When Na₂MgGeS₄ (space group I4̄2m, No. 121) is calculated with PBEsol, the cell volume per atom is 20.1 Å³ per atom. We ran PBEsol on YMnC₂ (space group Cmcm, No. 63) (spins parallel) and found that its cell volume per atom is 11.7 Å³ per atom. We ran LDA on TiRh₂Ga (space group Fm3̄m, No. 225) and found that its cell volume per atom is 13.6 Å³ per atom. We ran PBEsol on Sc2Al (space group P63/mmc) (+0.5% biaxial strain in the (10-10) plane) and found that its cell volume per atom is 20.8 Å³ per atom. When Sr₂La₂CuW₂O₁₂ (space group R3̄m, No. 166) is calculated with PET-OMat-S (machine-learned potential), the cell volume per atom is 13.1 Å³ per atom. When Hg5Se4Te (space group R3m) (+3% biaxial strain in the (0001) plane) is calculated with Stillinger-Weber (force field), the cell volume per atom is 30.1 Å³ per atom. We ran optPBE-vdW on PdSe2 (space group Pa-3) and found that its cell volume per atom is 21.0 Å³ per atom. In experiments on PdSe2 (Pbca), the volume is 21.20 Å³/atom (diffraction). When Pb3Cd2S3Te2 (space group R3m) (-1.5% uniaxial strain along [1-100]) is calculated with PET-MAD-S 1.6 (machine-learned potential), the cell volume per atom is 27.0 Å³ per atom.